DFT results

- Cu2GaAlO4 [Pnnm], -3% biaxial strain in the (001) plane: GGA-PBEsol calculated electronic band gap 1.76 eV [observed: unstrained CuAl0.5Ga0.5O2 (alloy, R-3m): band gap 2.84 eV (optical absorption)]
- zinc chloride (ZnCl₂), ultrathin sheet: revPBE calculated electronic band gap 4.60 eV
- In₄Se₃S [P6̄m2, No. 187]: PBEsol+D3(BJ) calculated electronic band gap 0.41 eV
- Al₃PAs₂ [Imm2, No. 44]: revPBE calculated electronic band gap 1.56 eV
- CdZn₃O₄ [Cm, No. 8]: GW (G0W0 from PBE) calculated electronic band gap 1.05 eV [observed: CdZn3O4 (alloy, P63mc): band gap 2.46 eV (film, near-band-edge luminescence)]
- MnFe2Al [I4/mmm]: DFT-LDA (remark: doubtful: the gap is so narrow that the bands may be crossed or inverted) calculated electronic band gap 0.05 eV
- Sn₂GeSiTe₈ [P4̄2m, No. 111]: LAK calculated electronic band gap 0.00 eV
- Y₂Te₂S, ultrathin sheet: HSE06 hybrid DFT calculated electronic band gap 1.35 eV
- HfZr₃Cr₂N₆ [P3̄m1, No. 164]: WC calculated electronic band gap 0.00 eV
- GaS [P63/mmc]: r²SCAN+D3(BJ)-ATM calculated electronic band gap 0.00 eV [observed: GaS (2H beta layered hexagonal, P63/mmc): band gap 2.58 eV (300 K, optical absorption)]
- yttrium iodide (YI₃) [P3̄1m, No. 162], fixed BiI₃ cell: DFT-LDA calculated electronic band gap 2.52 eV
- KPb₂ [Fd3̄m, No. 227]: PBE+D3(BJ) calculated electronic band gap 0.00 eV
- CdZnSn₂O₆ [R3, No. 146]: HSE06@PBE calculated electronic band gap 2.95 eV
- NiPt [P3m1, No. 156], non-spin-polarized: r2SCAN meta-GGA calculated electronic band gap 0.00 eV [observed: Pt0.5Ni0.5 (alloy, disordered fcc, Fm-3m): band gap 0 eV (a metal, no gap)]
- HgZnSeTe [P2, No. 3], -1.5% (001) biaxial strain: HSE06@PBE calculated electronic band gap 0.65 eV
- Ge₂As₂Te₅ [P3m1, No. 156], P3m1 ordered phase, 29% dissimilar pairs: rev-vdW-DF2 calculated electronic band gap 0.00 eV